We ran PBEsol on PO2 [Fm-3m] and found that its N(E_F) is 0.357 states/eV per atom and its ⟨v_F⟩ is 5.167 10⁵ m/s.

We ran r2SCAN+D3(BJ) on Na2Zn3Te4 [P-43m] (+1% (111) biaxial strain) and found that its calculated energy gap is 1.52 eV.

When VRuO4 [Cmmm] (-2.4% uniaxial strain along [001]) is calculated with PBE, the volume is 10.1 Å3/atom.

When CdS [P63mc] (at the lattice parameters of CdSe) is calculated with RPBE+D3 (remark: without LO-TO splitting), the highest-frequency Γ mode without LO–TO splitting is 234 cm^-1. As measured, CdS (F-43m) has a highest zone-centre phonon of 246 cm⁻¹ (film, 4.1 nm, 100 K, in situ resonant Raman).